m-HfO2 by vdW-DF-C09 → atomic volume 11 Å3/atom; vs experimental value: volume 11.53 Å³/atom (diffraction)
tetragonal ordered PbS0.5Se0.5 (No. 123) by PBE → atomic volume 29 Å3/atom
Mo4S7Se (Cm), -0.8% biaxial strain in the (100) plane by r²SCAN+D3(BJ) → distance from Se to its farthest first-shell neighbor 2.515 Å, perpendicular strain ε⊥ along the (100) normal 0.314 %
Ru2Si (P63/mmc) by PBEsol → atomic volume 13 Å3/atom
cubic Ag2NiSn (No. 216), -1.5% axial strain in the [001] direction by PBE → DOS within ~0.2 eV of EF 0.456 states/eV per atom, mean Fermi speed 7.392 10⁵ m/s, energy relative to the unstrained structure 0.375 meV/atom, uniaxial stress (tension positive) -0.256 GPa
HfTiO4 (P21) by PBE (remark: doubtful: it includes the strain energy of another functional's geometry) → enthalpy of formation -3.2 eV atom⁻¹; vs experimental value: HfTiO4 (orthorhombic alpha-PbO2 type, disordered, Pbcn): formation enthalpy -2034 kJ/mol (powder, 298 K, oxide-melt solution calorimetry with tabulated oxide enthalpies)
Pb3Ti2SiO9 (P4/mmm), at 5 GPa by PBEsol → harmonic mean of the directional hole effective masses 0.395 mₑ
Ru2CoNi (P3m1) by PBEsol → mass per unit volume 11.00 g/cm³, average nearest-neighbour interatomic distance 2.492 Å, lattice parameter a 2.625 Å, lattice constant c 8.093 Å, mean distance between the ruthenium site and the 12 closest atoms 2.595 Å
orthorhombic CsBaI3 (No. 62), -2.25% axial strain in the [001] direction by PBEsol → atomic volume 48 Å3/atom
monoclinic GeSiS2Se2 (No. 5), 67% unlike-species pairs, C2 ordering by HSE06+D3(BJ) → theoretical bandgap energy 2.9 eV
SnGe3Te4 (Pm), +1% biaxial strain in the (001) plane by rev-vdW-DF2 → atomic volume 30 Å3/atom
tetragonal YNbO4 (No. 115), under 15 GPa pressure by r2SCAN → theoretical bandgap energy 2.0 eV; vs experimental value: YNbO4 (monoclinic fergusonite, C2/c) at ambient pressure: band gap 4.55 eV (powder, UV-vis diffuse reflectance)
tetragonal RhPt (No. 123), (110)-plane biaxial strain: -0.8% by PBEsol+SOC → theoretical bandgap energy 0.0 eV
monoclinic Li4MnCo3O8 (No. 10) by r2SCAN (remark: doubtful: the run may have ended in a false, metastable or unconverged electronic or spin state) → largest local spin magnetic moment μ_spin 2.876 μ_B
trigonal Mg3Si2GeP6 (No. 157) by MACE-MPA-0 (machine-learned potential) → enthalpy of formation -0.3 eV atom⁻¹
3C-SiC (F-43m), -1.5% uniaxial strain along [110] by PBE → energy relative to the unstrained structure 3.468 meV/atom, uniaxial stress (tension positive) -7.061 GPa